{"compound": "C5FeO5", "space_group": "C2/c", "system": "-2% biaxial strain in the (001) plane", "measured": "C5FeO5 (C2/c): a = 11.71, b = 6.8, c = 9.28 Å (X-ray diffraction, on the paper's own axes)", "method": "HSE06+D3", "lattice constant a [Å]": 11.50, "lattice constant b [Å]": 6.610, "lattice constant c [Å]": 9.453, "density [g/cm³]": 1.900, "mean distance to the nearest neighbour [Å]": 1.202, "shortest distance from Fe to its first shell of neighbours [Å]": 1.781}
{"compound": "intermetallic CaCu2Ga", "space_group": "R-3m", "method": "AM05", "density of states within about 0.2 eV of the Fermi level [states/eV per atom]": 0.432, "mean Fermi velocity [10⁵ m/s]": 7.150}
{"compound": "manganese perrhenate (MnRe2O8)", "space_group": "P-3m1", "system": "+0.5% biaxial strain in the (0001) plane", "method": "DFT-HSE06", "remark": "not the ground state", "largest spin moment on one atom [μB]": 4.365}
{"compound": "gallium sesquiselenide (Ga2Se3)", "space_group": "P6_1", "system": "+1% biaxial strain in the (10-10) plane", "measured": "unstrained Ga2Se3 (α, sphalerite, F-43m): smallest direct gap = 2.1 eV", "method": "MS2", "theoretical smallest direct gap [eV]": 1.379}
{"compound": "La2NiAs", "space_group": "Pnma", "method": "DFT-HSE06", "energy of formation [eV/atom]": -1.0}
{"compound": "BiNiPdSrSb", "space_group": "P4/nmm", "method": "PET-OMat-S (machine-learned potential)", "lowest optical phonon at the zone centre (negative if imaginary) [cm⁻¹]": 23.64}
{"compound": "B2 RuHf", "space_group": "Pm-3m", "measured": "volume = 16.90 Å³/atom (diffraction)", "method": "BLYP", "volume [Å³/atom]": 18}
{"compound": "ordered WSe1.5Te0.5", "space_group": "P3m1", "system": "on the lattice of Ti2Se3Te", "method": "r²SCAN+rVV10", "remark": "doubtful: the gap is so narrow that the bands may be crossed or inverted", "theoretical smallest direct gap [eV]": 0.604}
{"compound": "AgSbH6", "space_group": "P4/mmm", "system": "P4/mmm order with 33% unlike pairs", "method": "DFT-HSE06", "theoretical band gap [eV]": 0.0}
{"compound": "C14H18Ag2Cl4N2", "space_group": "C2/m", "system": "+1.5% biaxial strain in the (001) plane", "method": "rVV10", "volume [Å³/atom]": 11}
{"compound": "HIrS2", "space_group": "Pmn2_1", "method": "r²SCAN+D3(BJ)", "onset of strong absorption (10 per μm) [eV]": 1.408, "refractive index at 193 nm": 2.305, "extinction coefficient at 193 nm": 1.391}
{"compound": "intermetallic LuAg2", "space_group": "P6/mmm", "method": "DFT-PBEsol", "bulk modulus [GPa]": 84}
{"compound": "intermetallic Au4CuZnGa2", "space_group": "P4/mmm", "system": "on the lattice of Rh4CuZnGa2", "method": "DFT-PBEsol", "density of states within about 0.2 eV of the Fermi level [states/eV per atom]": 0.217}
{"compound": "titanium disulphide (TiS2)", "space_group": "P4_2/nmc", "measured": "TiS2 (P-3m1): bulk modulus = 45.9 GPa (by x-ray diffraction under pressure)", "method": "MACE-MPA-0+D3(BJ) (machine-learned potential)", "bulk modulus [GPa]": 34}
{"compound": "BaMoSe3", "space_group": "P63/mmc", "system": "at 4 GPa", "method": "AM05", "density of states within about 0.2 eV of the Fermi level [states/eV per atom]": 0.458, "spin polarisation near the Fermi level [%]": 57.15, "largest spin moment on one atom [μB]": 1.084}
{"compound": "gamma-selenious anhydride", "method": "DFT-r2SCAN", "theoretical band gap [eV]": 4.0}
{"compound": "lead tin zinc telluride PbSn2ZnTe4", "space_group": "Pmm2", "method": "SevenNet-0 (machine-learned potential)", "energy of formation [eV/atom]": -0.3}
{"compound": "ordered In0.5Al0.5Te", "space_group": "Cm", "system": "+3% uniaxial strain along [100], other dimensions held", "method": "SevenNet-l3i5 (machine-learned potential)", "energy relative to the unstrained cell [meV/atom]": 3.553, "uniaxial stress, positive in tension [GPa]": 1.084}
{"compound": "CaSnS2", "space_group": "P4/nmm", "system": "started as P21/m", "method": "vdW-DF-cx", "shear modulus (Hill average) [GPa]": 33.06, "Young's modulus (Hill average) [GPa]": 83.32, "elastic constant C11 [GPa]": 107.3, "elastic constant C12 [GPa]": 52.76, "elastic constant C13 [GPa]": 16.48}
{"compound": "Pb2SnHg3As3Sb3", "space_group": "Cm", "method": "optB88-vdW", "density of states within about 0.4 eV of the Fermi level [states/eV per atom]": 0.177}
{"compound": "potassium scandium selenide KScSe2", "space_group": "P4/mbm", "method": "DFT-PBEsol", "energy of formation [eV/atom]": -1.3}
{"compound": "CoRuIrMgC", "space_group": "Pmmm", "method": "DFT-PBEsol", "volume [Å³/atom]": 12}
{"compound": "Hf5Te4", "space_group": "I4/m", "method": "BLYP", "density of states within about 0.2 eV of the Fermi level [states/eV per atom]": 0.562}
{"compound": "Y2SbO2", "space_group": "I4/mmm", "method": "DFT-r2SCAN", "energy of formation [eV/atom]": -3.0}